AlCoCu₂ (space group P-3m1); DFT (PBE); mean atomic volume: 12.5 Å3/atom
In6As5N (space group P31m), -2.4% biaxial strain in the (0001) plane; GFN1-xTB (tight binding); mean atomic volume: 24.8 Å3/atom
cubic perovskite CaHfO₃, at a pressure of 6 GPa; PET-OMat-S+D3(BJ) (machine-learned potential); mean atomic volume: 13.1 Å3/atom
HfZr2SiO8 (space group C2/m), -1% uniaxial strain along [100]; PET-OMat-S+D3(BJ) (machine-learned potential); mean atomic volume: 11.4 Å3/atom
ordered In₀.₅Sc₀.₅N (space group P-4m2), under biaxial strain of -1% in the (001) plane; SevenNet-l3i5+D3(BJ) (machine-learned potential); mean atomic volume: 14.8 Å3/atom
MgPb (space group Pmma), under biaxial strain of +3% in the (001) plane; MACE-MPA-0 (machine-learned potential); mean atomic volume: 26.7 Å3/atom
ordered Al₀.₅Ga₀.₅P₀.₂₅As₀.₇₅ (space group Pm); PET-OMAD-S (machine-learned potential); mean atomic volume: 22.1 Å3/atom
AgBa₆In (space group P-6m2), at a pressure of 1.5 GPa; MACE-MPA-0 (machine-learned potential); mean atomic volume: 40.5 Å3/atom
MgO₂Sn (space group P4mm), at a pressure of 2 GPa; PBE+D3(BJ); mean atomic volume: 16.0 Å3/atom
SeSn₃Te₂ (space group P-3m1), at a pressure of 8 GPa; DFT (PBEsol); mean atomic volume: 26.0 Å3/atom
low cristobalite (O₂Si); MACE-MPA-0 (machine-learned potential); mean atomic volume: 15.5 Å3/atom [lab value: volume = 14.11 Å³/atom (10 K, diffraction)]
CoNi2Cu (space group R3m); DFT (PBE); mean atomic volume: 11.1 Å3/atom
AgCu₃F₁₂Ni₂ (space group Cmmm); PBE+U; mean atomic volume: 12.4 Å3/atom
HfSeSi (space group P4/nmm), under biaxial strain of -2% in the (001) plane; r2SCAN meta-GGA (remark: doubtful: it relaxed to a cell whose proportions differ from the given one's by over 8%); mean atomic volume: 19.2 Å3/atom [lab value: unstrained HfSeSi (P4/nmm): volume = 18.27 Å³/atom (diffraction)]
CuInSe₂ (space group Fdd2); MACE-MPA-0 (machine-learned potential); mean atomic volume: 25.4 Å3/atom [lab value: CuInSe2 (I-42d): volume = 24.29 Å³/atom (diffraction)]
thiospinel Cr₂MgS₄, at a pressure of 5 GPa; DFT (PBE); mean atomic volume: 17.9 Å3/atom
CuO₂Pb (space group P4/nmm), under biaxial strain of +0.8% in the (001) plane; DFT-LDA; mean atomic volume: 14.6 Å3/atom
Ni2CuSn (space group P-6m2); DFT (PBEsol); mean atomic volume: 14.8 Å3/atom [lab value: Ni2CuSn (Fm-3m): volume = 13.05 Å³/atom (diffraction)]
IrRu₂ (space group P-3m1); DFT (PBE); mean atomic volume: 14.0 Å3/atom
BaCuF₄ (space group Cmc2₁), uniaxial [001] strain of -3%; DFT-LDA (remark: doubtful: this method may have relaxed the cell to another structure than the given one); mean atomic volume: 13.0 Å3/atom [lab value: unstrained BaCuF4 (Cmc21): volume = 14.46 Å³/atom (diffraction)]
Al₂MgO₄ spinel; r2SCAN+D3(BJ); mean atomic volume: 9.3 Å3/atom [lab value: volume = 9.45 Å³/atom (diffraction)]
ordered InTe₀.₅Se₀.₂₅S₀.₂₅ (space group P3m1), ordering with P3m1 symmetry, 12% of pairs unlike; PBE+D3(BJ); mean atomic volume: 31.3 Å3/atom
ordered Zr₀.₇₅Ti₀.₂₅O₂ (space group Pmm2); DFT-LDA; mean atomic volume: 10.5 Å3/atom
baddeleyite-type HfO₂; DFT-LDA; mean atomic volume: 11.0 Å3/atom [lab value: volume = 11.53 Å³/atom (diffraction)]